| crystal | space group | theory | spin moment per Ir atom [μ_B] | lab value |
|---|---|---|---|---|
| α-IrLi2O3 | C2/m | MS2 | 0.00 | ordered moment = 0.4 μB (for Ir, 5.9 K, neutron powder diffraction) |